Mg3AlP3 (P21/c) | DFT-HSE06 | calculated band gap: 2.8 eV
Na2O3Pb2 (I213, #199) | DFT-r2SCAN | calculated band gap: 1.4 eV
InS2Y (R-3m, #166) | DFT-HSE06 | calculated band gap: 1.5 eV
Gd5Ni2 (C2/c) | DFT-r2SCAN | calculated band gap: 0.0 eV
AgInTe4Zn2 (I-42m, #121) | DFT-HSE06 | calculated band gap: 1.5 eV
BaTa2O6 (P4/mmm) | DFT-HSE06 | calculated band gap: 3.7 eV; vs experiment: BaTa2O6 (orthorhombic): band gap 4.1 eV
Y3Ni2PdTl3 (P-6) | DFT-r2SCAN | calculated band gap: 0.0 eV
Ge3Nb2Ti3 (P3, #143) | DFT-r2SCAN | calculated band gap: 0.0 eV
AcB2Ir3 (C2/m, #12) | DFT-r2SCAN | calculated band gap: 0.0 eV
ILaSe (R-3m, #166) | HSE06+D3 | calculated band gap: 3.2 eV
BiLuO4 (P4/nbm, #125) | r2SCAN+rVV10 | calculated band gap: 1.0 eV
zabuyelite (lithium carbonate) | DFT-HSE06 | calculated band gap: 7.1 eV; vs experiment: optical gap 7.5 eV (roughly, between 7.1 and 7.6 eV by the onset's assumed shape, at 295 K, by reflection electron energy loss spectroscopy)